Crystal & Symmetry & Case & Functional & Result & lab value \\
\hline
CoGa$_2$O$_4$ & P4$_1$22 & - & r²SCAN+U & maximum local moment m$_{max}$ 2.59 μ_B; magnetic polarization J 0.00 T; ferromagnetic stabilization energy relative to the lowest competing magnetic order -5 meV per magnetic atom & - \\
NaY(PO$_4$)F & C2/m & - & r2SCAN & average volume per atom 12.0 A^3/atom & - \\
Sc$_3$GeN$_2$ & P6$_3$/mmc & (10-11) facet & r²SCAN+rVV10 & surface energy σ 1.85 J/m² & - \\
Y$_{12}$Cu$_5$Bi & Immm & - & r2SCAN & formation energy per atom -0.24 eV per atom & - \\
SrH2 & Fm-3m & - & r2SCAN & average volume per atom 16.8 A^3/atom & SrH2 (Pnma): volume = 14.93 Å³/atom (293 K, diffraction) \\
cubic K2LiAlF6 & Fm-3m & (100) surface & r2SCAN & surface energy σ 0.56 J/m² & - \\
Ba3Sc2O6 & I4/mmm & - & diffusion Monte Carlo on cohesion (with LDA's fixed nodes) & cohesive energy E$_{coh}$ from diffusion quantum Monte Carlo 6.08 eV per atom & - \\
Ti$_6$PtIn & Pm-3 & (100) facet & r2SCAN & surface energy σ 1.88 J/m² & - \\
cubic GeTe & Fm-3m & temperature: 400 & PET-MAD, by classical dynamics at 300 K & linear thermal expansion coefficient at 300 K from molecular dynamics with a universal interatomic potential 11.2 ppm/°C & - \\
cupromolybdite (Cu$_3$Mo$_2$O$_9$) & - & - & r²SCAN+U & crystallographic density D$_x$ 4.50 g/cm3; formation energy with respect to competing phases 9 meV atom⁻¹ & - \\
Ni$_2$TiAl & Fm-3m & - & r2SCAN & crystallographic density D$_x$ 6.40 g/cm3; formation energy with respect to competing phases -53 meV atom⁻¹; cohesive energy (E$_{coh}$) 5.02 eV per atom; electronic DOS g(E$_F$) 0.83 per eV per atom & density = 6.38 g/cm³ (DO3) \\
In$_3$AsTe$_3$ & Cm & - & HSE06 & calculated smallest direct gap 0.45 eV & - \\
Ag$_2$HfTeO$_6$ & R3 & - & HSE06 & calculated smallest direct gap 2.40 eV & - \\
beta-NaFeO2-type MgSiN$_2$ & - & - & a learned potential, Reuss's bound at 300 K, on a structure that the potential relaxed and DFT didn't & Reuss-averaged bulk modulus B$_R$ at 300 K (ML potential) 182.4 GPa & bulk modulus = 184 GPa (powder) \\
C$_2$F$_6$ & C2/m & (11-2) facet & r²SCAN+D4 & surface energy σ 0.07 J/m² & - \\
B1 CaSe & - & - & r²SCAN+rVV10 & formation energy per atom -2.34 eV per atom & formation enthalpy = -368.4 kJ/mol \\
LiAu$_7$Al$_2$ & I4/mmm & - & r2SCAN & calculated energy gap 0.00 eV & - \\
GdMg$_5$Sb$_4$ & P-3m1 & - & r2SCAN & shear modulus G 18 GPa; Young's modulus E 48 GPa & - \\
CdAlSbSe & R3m & - & AFQMC on cohesion (with the RPA's size correction) & auxiliary-field QMC cohesive energy E$_{coh}$ 3.064 eV per atom; correlation fraction of the cohesive energy (E$_{coh}$^corr/E$_{coh}$) 43 % & - \\
CeTiGe & I4/mmm & - & r2SCAN & formation energy per atom -0.72 eV per atom & - \\
CaAs$_2$ & Pna2$_1$ & - & diffusion Monte Carlo on cohesion (with LDA's fixed nodes) & cohesive energy E$_{coh}$ from diffusion quantum Monte Carlo 3.23 eV per atom & - \\
Ta$_2$C & Pbcn & - & r2SCAN & total magnetic moment per atom 0.00 Bohr magnetons per atom & - \\
ThMnSi$_2$ & Cmcm & - & r2SCAN & crystallographic density D$_x$ 7.72 g/cm3; formation energy with respect to competing phases 5 meV atom⁻¹; cohesive energy (E$_{coh}$) 5.25 eV per atom; electronic DOS g(E$_F$) 0.60 per eV per atom & - \\
Sn$_2$OF$_5$ & C2/m & - & r2SCAN & crystallographic density D$_x$ 5.05 g/cm3; formation energy with respect to competing phases -17 meV atom⁻¹; cohesive energy (E$_{coh}$) 4.21 eV per atom & - \\